DFT results

rock salt MgS (Fm-3m) / SevenNet-0 (machine-learned potential) / V/N 17.8 Å³/atom [lab value: volume 17.61 Å³/atom (diffraction)]
rock salt CaSe, +2.25% strain along the [001] axis, no transverse cell relaxation / optB88-vdW / harmonic average of the effective mass of holes over crystal directions 0.401 mₑ / total energy per atom referenced to zero strain 4.337 meV atom⁻¹ / σ_uniaxial (tensile > 0) 2.272 GPa
YB2 (I4/mmm) / PBEsol / theoretical band gap 0.00 eV [lab value: YB2 (P6/mmm): band gap 0 eV (metallic, no gap)]
NbP (I41md), at 6 GPa / PBEsol / unit-cell edge length a 3.296 Å / unit-cell parameter c 11.12 Å / mass density 6.811 g/cm3 / avg. NN distance rNN 2.494 Å / minimum first-shell coordination distance d_min of P 2.494 Å / maximum first-shell bond length around phosphorus 2.501 Å [lab value: NbP (I41md) at ambient pressure: a = 3.331, c = 11.365 Å; NbP (tetragonal, I41md) at ambient pressure: density 6.54 g/cm³ (theoretical density)]
calcite LuBO3 (R-3c) / PET-OMAD-S (machine-learned potential) (remark: without LO-TO splitting) / maximum zone-center phonon frequency (no LO-TO splitting) 1193 1/cm
Hf (Im-3m) / r2SCAN / density of electronic states g(E) within roughly 0.2 eV on either side of the Fermi level 1.856 states/eV per atom / avg. Fermi velocity vF 3.942 10⁵ m/s / orientationally averaged unscreened plasma frequency 6.413 eV / (ρλ)_avg over directions 5.533 10⁻¹⁶ Ω m² / total energy relative to the hexagonal close-packed (A3) phase 206.9 meV atom⁻¹
Ga2PAs (R-3m) / GFN1-xTB (tight binding) / c44 34.91 GPa / Voigt-Reuss-Hill Poisson ratio ν_VRH 0.327 / polycrystalline longitudinal sound velocity 4.593 km/s / transverse wave speed cT in a polycrystalline solid 2.329 km/s / Debye temperature from elastic wave velocities 291.4 K
B2 RhAl (Pm-3m) / LDA (remark: without LO-TO splitting) / maximum zone-center phonon frequency (no LO-TO splitting) 294 1/cm
Ni3Si (Pm-3m) / r2SCAN (remark: doubtful) / room-temperature resistivity 37.3 micro-ohm cm [lab value: resistivity 80 μΩ cm (295 K, lower end of the range 80–90 quoted in a review's table)]
ZnTe, under biaxial strain of +1% in the (001) plane / LAK / harmonic average of the effective mass of holes over crystal directions 0.232 mₑ / total energy per atom referenced to zero strain 1.750 meV atom⁻¹ / mean in-plane stress σ∥ (positive = tensile) 0.623 GPa [lab value: unstrained ZnTe (zincblende, F-43m): hole mass 0.68 m_e (300 K)]
sudburyite (PdSb) (P6_3/mmc), under biaxial strain of +3% in the (0001) plane / PBEsol / theoretical band gap 0.00 eV [lab value: unstrained PdSb (B8_1, P63/mmc): band gap 0 eV (a metal, no gap)]
L12 Ni3Ge, uniaxial [111] strain of +0.8% / PBE / avg. Fermi velocity vF 1.577 10⁵ m/s / total energy per atom referenced to zero strain 0.556 meV atom⁻¹ / σ_uniaxial (tensile > 0) 2.069 GPa
zinc-blende BeS (F-43m), at 9 GPa / PBE+D4 / electron effective mass 0.35 mₑ
Mg7Li (P-6m2) / PBE / density of electronic states g(E) within roughly 0.4 eV on either side of the Fermi level 0.373 states/eV per atom
CdAgSb (F-43m) / PBEsol / V/N 23.4 Å³/atom
TiSb2 (I4/mcm), under biaxial strain of +1.5% in the (001) plane / PET-OMat-S (machine-learned potential) / V/N 22.4 Å³/atom [lab value: unstrained TiSb2 (I4/mcm): volume 21.51 Å³/atom (293 K, diffraction)]
Li2S (Fm-3m), at the lattice parameters of Li2Se / PBEsol / avg. NN distance rNN 2.575 Å / average S-site bond length (8 nearest neighbors) 2.575 Å
B3NP2 (Imm2) / PBEsol (remark: doubtful) / orientationally averaged electronic relative permittivity εr,∞ 8.666 / κl,avg (300 K) 119.9 W m⁻¹ K⁻¹ / directionally averaged lattice thermal conductivity at 300 K without isotope scattering 126.1 W m⁻¹ K⁻¹ / long-wavelength refractive index n∞ averaged over polarisation directions 2.944
Na2HgO2 (I4/mmm), at 7.5 GPa / PBEsol / theoretical minimum direct band gap 1.509 eV
TaTiC2 (P4/mmm), 1 + 1 superlattice / LDA / density of electronic states g(E) within roughly 0.4 eV on either side of the Fermi level 0.286 states/eV per atom
ceria (CeO2) (Fm-3m), uniaxial [111] strain of +1% / LAK / theoretical band gap 2.13 eV [lab value: unstrained CeO2 (fluorite, Fm-3m): band gap 3.23 eV (diffuse reflectance)]
CaSnF6 (Fm-3m) / PBEsol / V/N 18.8 Å³/atom
HgNa2I4 (P-42m) / PBEsol+D3(BJ) / harmonic average of the effective mass of holes over crystal directions 1.032 mₑ
KO3Br (R3m), under biaxial strain of +1.2% in the (0001) plane / r2SCAN / total energy per atom referenced to zero strain 0.627 meV atom⁻¹ / mean in-plane stress σ∥ (positive = tensile) 0.559 GPa
AlIrWTi (F-43m) / PET-MAD-S 1.6 (machine-learned potential) / lowest optical-branch frequency at the BZ center (negative for an imaginary mode) 130.8 1/cm
D022 Al3Ti / PBEsol / heat of formation -0.41 eV atom⁻¹ [lab value: formation enthalpy -149.6 kJ/mol (from fcc Al and alpha-Ti)]
CaC2-I, at 20 GPa / r2SCAN / unit-cell edge length a 3.559 Å / unit-cell parameter c 6.114 Å / mass density 2.749 g/cm3 / avg. NN distance rNN 1.641 Å / minimum first-shell coordination distance d_min of Ca 2.435 Å / maximum first-shell bond length around calcium 2.592 Å [lab value: CaC2 (C11, I4/mmm) at ambient pressure: a = 3.88, c = 6.38 Å; CaC2 (I4/mmm) at ambient pressure: density 2.2 g/cm³ (298 K)]
PtCu2Ni (F-43m) / PBEsol / heat of formation 0.00 eV atom⁻¹
cubic perovskite MgKH3 / PBEsol on HSE06 bands with spin–orbit coupling / isotropic average of the electron mobility at T = 300 K 885.4 cm²/Vs / electron mobility parallel to the applied stress at 300 K 885.4 cm²/Vs / average μe perpendicular to the stress direction at T = 300 K 885.4 cm²/Vs / orientation-averaged mobility of holes at 300 K 197.8 cm²/Vs / hole mobility parallel to the applied stress at 300 K 197.8 cm²/Vs / μp (⊥ stress, avg., 300 K) 197.8 cm²/Vs
Ti2HfN3 (I4/mmm) / r2SCAN (remark: without LO-TO splitting) / maximum zone-center phonon frequency (no LO-TO splitting) 617 1/cm
Al3Ag (P4/mmm) / PET-OMAD-S (machine-learned potential) / c44 30.23 GPa / Voigt-Reuss-Hill Poisson ratio ν_VRH 0.329 / polycrystalline longitudinal sound velocity 5.304 km/s / transverse wave speed cT in a polycrystalline solid 2.678 km/s / Debye temperature from elastic wave velocities 353.7 K
AgPt (P4/mmm) / EAM (force field) (remark: doubtful: the cell and its end members may not have kept one structure) / mixing energy relative to Pt and Ag in the Fm-3m structure 241.3 meV atom⁻¹